First-principles data

Q: What does PBE give for Sr2TiIrS6 in I4/m (at 1.5 GPa)?
A: The volume is 20.5 Å³/atom.

Q: What does PBE give for Sr3Ti2SnO9 in P4/mmm (+2.4% uniaxial strain along [100])?
A: The volume is 13.0 Å³/atom.

Q: What does MACE-MPA-0 (machine-learned potential) give for face-centered cubic tin?
A: The volume is 27.5 Å³/atom.
When Sn (I41/amd) is measured, the volume is 27.05 Å³/atom (diffraction).

Q: What does PBEsol give for monoclinic Si₄C₃Ge in Cm?
A: The volume is 12.5 Å³/atom.

Q: What does PET-OMAD-S (machine-learned potential) give for tetragonal Ti₂NbC₂N in I4mm (under uniaxial strain of -1.5% in the [100] direction)?
A: The volume is 10.0 Å³/atom.

Q: What does PET-OMAD-S (machine-learned potential) give for tetragonal Cs₂AuSbCl₆ in P4/mmm (at a pressure of 3 GPa)?
A: The volume is 27.5 Å³/atom.

Task: estimate the LDA result for Ba2ZrS4 in I4/mmm (-1% biaxial strain in the (001) plane).
Answer: volume 26.1 Å³/atom

Q: What does PBEsol give for trigonal ScGa₃O₆ in P3̄m1?
A: The volume is 10.6 Å³/atom.

Task: estimate the PBEsol result for rhombohedral Zn₅S₃Se₂ in R3m.
Answer: volume 20.4 Å³/atom

Task: estimate the PBEsol result for orthorhombic Hf₂Ti₃N₅ in Immm.
Answer: volume 10.2 Å³/atom

Q: What does PBEsol+U give for orthorhombic HfZr₂TiO₈ in C222 (C222 ordered phase, 50% dissimilar pairs)?
A: The volume is 13.5 Å³/atom.

Task: estimate the PET-OMat-S (machine-learned potential) result for hexagonal Eu₆ZnIn in P6̄m2.
Answer: volume 33.7 Å³/atom

Task: estimate the PBEsol result for rhombohedral CoIrNi₂Si₈ in R3̄m (under uniaxial strain of +2% in the [0001] direction).
Answer: volume 13.5 Å³/atom

Q: What does Tersoff (force field) give for trigonal SiGe in P3̄m1 ((0001) plane strained biaxially by +2.4%)?
A: The volume is 22.1 Å³/atom.

Task: estimate the CHGNet 0.3.0 (machine-learned potential) result for rhombohedral Pb₂TeS in R3̄m.
Answer: volume 31.0 Å³/atom

Task: estimate the PBEsol result for monoclinic SnZnSeTe in Pm ((001) plane strained biaxially by -1%).
Answer: volume 27.5 Å³/atom